compound & space group & theory & result & experimental value \\
\hline
Ti3ZrS8 & Cm & PBEsol & density ρ 3.353 g/cm^3; average nearest-neighbour interatomic distance 2.335 angstrom; lattice constant a 11.31 angstrom; lattice parameter b 4.835 angstrom; c 9.788 angstrom; β (conventional cell) 114.7 deg & - \\
SnGe2Si3N8 & Pm & r2SCAN & density ρ 4.557 g/cm^3; average nearest-neighbour interatomic distance 1.772 angstrom; lattice constant a 7.870 angstrom; lattice parameter b 3.047 angstrom; c 7.976 angstrom; β (conventional cell) 118.7 deg & - \\
Be4AgLi3P4 & I4mm & PBE & density ρ 2.953 g/cm^3; average nearest-neighbour interatomic distance 2.353 angstrom; lattice constant a 5.136 angstrom; c 12.30 angstrom; mean separation ⟨d⟩ between lithium and its 9 closest neighbors 2.767 angstrom; mean separation ⟨d⟩ between silver and its 9 closest neighbors 2.846 angstrom & - \\
Zn2HgCd2Te5 & Cm & r2SCAN & density ρ 6.109 g/cm^3; average nearest-neighbour interatomic distance 2.717 angstrom; lattice constant a 23.53 angstrom; lattice parameter b 4.502 angstrom; c 6.363 angstrom; β (conventional cell) 105.6 deg & - \\
CdZnNa4S4 & I222 & PBEsol & density ρ 2.989 g/cm^3; average nearest-neighbour interatomic distance 2.531 angstrom; lattice constant a 6.181 angstrom; lattice parameter b 6.568 angstrom; c 10.89 angstrom; mean separation ⟨d⟩ between zinc and its 4 closest neighbors 2.366 angstrom & - \\
Nb3TaGa4O16 & I-42m & PBEsol & density ρ 5.657 g/cm^3; average nearest-neighbour interatomic distance 1.964 angstrom; lattice constant a 5.394 angstrom; c 20.07 angstrom; mean separation ⟨d⟩ between niobium and its 6 closest neighbors 1.972 angstrom; mean separation ⟨d⟩ between tantalum and its 6 closest neighbors 1.972 angstrom & - \\
Nb5Hf3C8 & Amm2 & r2SCAN & density ρ 9.761 g/cm^3; average nearest-neighbour interatomic distance 2.251 angstrom; lattice constant a 4.531 angstrom; lattice parameter b 6.413 angstrom; c 12.84 angstrom; mean separation ⟨d⟩ between carbon and its 6 closest neighbors 2.267 angstrom & - \\
Nb2TiHfO8 & C222 & PBE & density ρ 5.652 g/cm^3; average nearest-neighbour interatomic distance 2.025 angstrom; lattice constant a 5.602 angstrom; lattice parameter b 10.11 angstrom; c 5.605 angstrom; mean separation ⟨d⟩ between titanium and its 6 closest neighbors 2.040 angstrom & - \\
NaLiN2O6 & R-3 & PBEsol & density ρ 2.367 g/cm^3; average nearest-neighbour interatomic distance 1.461 angstrom; lattice constant a 4.878 angstrom; c 15.73 angstrom; mean separation ⟨d⟩ between sodium and its 6 closest neighbors 2.398 angstrom; mean separation ⟨d⟩ between lithium and its 6 closest neighbors 2.124 angstrom & - \\
Nb2Ti2C3N & I4/mmm & LDA & density ρ 6.741 g/cm^3; average nearest-neighbour interatomic distance 2.151 angstrom; lattice constant a 4.338 angstrom; c 8.681 angstrom; mean separation ⟨d⟩ between nitrogen and its 6 closest neighbors 2.186 angstrom; mean separation ⟨d⟩ between carbon and its 6 closest neighbors 2.164 angstrom & - \\
Sr2Li2AlSn & P63mc & PBEsol & density ρ 3.365 g/cm^3; average nearest-neighbour interatomic distance 3.073 angstrom; lattice constant a 5.034 angstrom; c 15.06 angstrom; mean separation ⟨d⟩ between tin and its 3 closest neighbors 2.909 angstrom; mean separation ⟨d⟩ between aluminum and its 3 closest neighbors 2.929 angstrom & - \\
theta-Al2O3 & C2/m & PBE & density ρ 3.509 g/cm^3; average nearest-neighbour interatomic distance 1.803 angstrom; lattice constant a 11.93 angstrom; lattice parameter b 2.941 angstrom; c 5.671 angstrom; β (conventional cell) 104.0 deg & density 3.69 g/cm³ (θ), a = 11.854, b = 2.904, c = 5.622 Å (neutron powder diffraction, on the paper's own axes) \\
Ni7Co2Fe3 & P2/m & r2SCAN & density ρ 8.862 g/cm^3; average nearest-neighbour interatomic distance 2.467 angstrom; lattice constant a 4.986 angstrom; lattice parameter b 3.496 angstrom; c 7.847 angstrom; β (conventional cell) 107.5 deg & - \\
cubic perovskite BTO & - & PBE & density ρ 5.902 g/cm^3; average nearest-neighbour interatomic distance 2.184 angstrom; lattice constant a 4.033 angstrom; mean separation ⟨d⟩ between barium and its 12 closest neighbors 2.852 angstrom & density 6.017 g/cm³ (cubic, above 393 K), a = 4.012 Å (perovskite) \\
Cs4Sn3PbF12 & Im-3m & PBEsol & density ρ 5.189 g/cm^3; average nearest-neighbour interatomic distance 2.546 angstrom; lattice constant a 9.460 angstrom; mean separation ⟨d⟩ between lead and its 6 closest neighbors 2.404 angstrom; mean separation ⟨d⟩ between tin and its 6 closest neighbors 2.352 angstrom & - \\
RuHfSr2O6 & I4/m & PBE & density ρ 6.960 g/cm^3; average nearest-neighbour interatomic distance 2.138 angstrom; lattice constant a 5.685 angstrom; c 8.131 angstrom; mean separation ⟨d⟩ between ruthenium and its 6 closest neighbors 2.001 angstrom; mean separation ⟨d⟩ between hafnium and its 6 closest neighbors 2.065 angstrom & - \\
Rb5KF6 & C2/m & PBEsol & density ρ 3.736 g/cm^3; average nearest-neighbour interatomic distance 2.741 angstrom; lattice constant a 6.813 angstrom; lattice parameter b 11.80 angstrom; c 6.809 angstrom; β (conventional cell) 109.5 deg & - \\
K4TiO4 & P-1 & PBEsol & density ρ 2.647 g/cm^3; average nearest-neighbour interatomic distance 2.187 angstrom; lattice constant a 6.350 angstrom; lattice parameter b 6.398 angstrom; c 9.472 angstrom; mean separation ⟨d⟩ between titanium and its 4 closest neighbors 1.834 angstrom & - \\
Pb2SO & Pmc21 & rVV10 & density ρ 7.644 g/cm^3; average nearest-neighbour interatomic distance 2.506 angstrom; lattice constant a 5.465 angstrom; lattice parameter b 5.934 angstrom; c 6.195 angstrom; mean separation ⟨d⟩ between oxygen and its 4 closest neighbors 2.556 angstrom & - \\
InAlSc6N8 & P2/m & PBE & density ρ 4.783 g/cm^3; average nearest-neighbour interatomic distance 2.215 angstrom; lattice constant a 5.528 angstrom; lattice parameter b 3.190 angstrom; c 10.48 angstrom; β (conventional cell) 100.3 deg & - \\
TiZrSr2O6 & P4/mmm & PBEsol & density ρ 5.272 g/cm^3; average nearest-neighbour interatomic distance 2.140 angstrom; lattice constant a 5.658 angstrom; c 4.037 angstrom; mean separation ⟨d⟩ between strontium and its 12 closest neighbors 2.838 angstrom & - \\
In16Se11S & Pm & LDA & density ρ 6.276 g/cm^3; average nearest-neighbour interatomic distance 2.680 angstrom; lattice constant a 12.10 angstrom; lattice parameter b 4.074 angstrom; c 14.70 angstrom; β (conventional cell) 90.10 deg & - \\
chalcopyrite zinc silicon phosphide & - & LDA & density ρ 3.532 g/cm^3; average nearest-neighbour interatomic distance 2.263 angstrom; lattice constant a 5.305 angstrom; c 10.38 angstrom; mean separation ⟨d⟩ between silicon and its 4 closest neighbors 2.244 angstrom & density 3.39 g/cm³ (X-ray), a = 5.399 Å (chalcopyrite, 298 K) \\
Mg6SiSnGe & Imm2 & PBE & density ρ 2.906 g/cm^3; average nearest-neighbour interatomic distance 2.787 angstrom; lattice constant a 4.624 angstrom; lattice parameter b 6.535 angstrom; c 13.82 angstrom; mean separation ⟨d⟩ between germanium and its 8 closest neighbors 2.802 angstrom & - \\
NiPtAg6Cu8 & Pm & PBEsol & density ρ 10.73 g/cm^3; average nearest-neighbour interatomic distance 2.571 angstrom; lattice constant a 4.667 angstrom; lattice parameter b 2.706 angstrom; c 17.34 angstrom; β (conventional cell) 94.78 deg & - \\
YVO4 & I41/amd & PBEsol & density ρ 4.290 g/cm^3; average nearest-neighbour interatomic distance 1.806 angstrom; lattice constant a 7.108 angstrom; c 6.246 angstrom; mean separation ⟨d⟩ between yttrium and its 8 closest neighbors 2.353 angstrom & density 4.25 g/cm³ (zircon, calculated from X-ray cell), a = 7.12, c = 6.29 Å (zircon) \\
AlGa2SbAs2 & Cm & PBEsol & density ρ 4.914 g/cm^3; average nearest-neighbour interatomic distance 2.483 angstrom; lattice constant a 17.88 angstrom; lattice parameter b 4.123 angstrom; c 8.253 angstrom; β (conventional cell) 103.4 deg & - \\
Mn2Fe2Ni7Pt5 & I-42m & PBE & density ρ 12.88 g/cm^3; average nearest-neighbour interatomic distance 2.588 angstrom; lattice constant a 5.266 angstrom; c 14.95 angstrom; mean separation ⟨d⟩ between nickel and its 12 closest neighbors 2.631 angstrom; mean separation ⟨d⟩ between platinum and its 12 closest neighbors 2.645 angstrom & - \\
NaTaO3 (sodium tantalate) & R-3 & PBE & density ρ 6.272 g/cm^3; average nearest-neighbour interatomic distance 2.021 angstrom; lattice constant a 5.382 angstrom; c 15.96 angstrom; mean separation ⟨d⟩ between tantalum and its 3 closest neighbors 1.928 angstrom & NaTaO3 (Pnma): density 7.127 g/cm³ (single crystal) \\
LaTaO4 (lanthanum tantalate) & P2/c & PBEsol & density ρ 7.835 g/cm^3; average nearest-neighbour interatomic distance 2.006 angstrom; lattice constant a 5.299 angstrom; lattice parameter b 5.668 angstrom; c 5.458 angstrom; β (conventional cell) 97.06 deg & - \\
RuTiCaPbO6 & I-4 & PBE & density ρ 6.757 g/cm^3; average nearest-neighbour interatomic distance 2.091 angstrom; lattice constant a 5.519 angstrom; c 7.943 angstrom; mean separation ⟨d⟩ between ruthenium and its 6 closest neighbors 1.996 angstrom; mean separation ⟨d⟩ between titanium and its 6 closest neighbors 1.977 angstrom & - \\
CdCaF4 & P4/mmm & PBE & density ρ 4.565 g/cm^3; average nearest-neighbour interatomic distance 2.380 angstrom; mean separation ⟨d⟩ between calcium and its 8 closest neighbors 2.380 angstrom; mean separation ⟨d⟩ between cadmium and its 8 closest neighbors 2.382 angstrom & - \\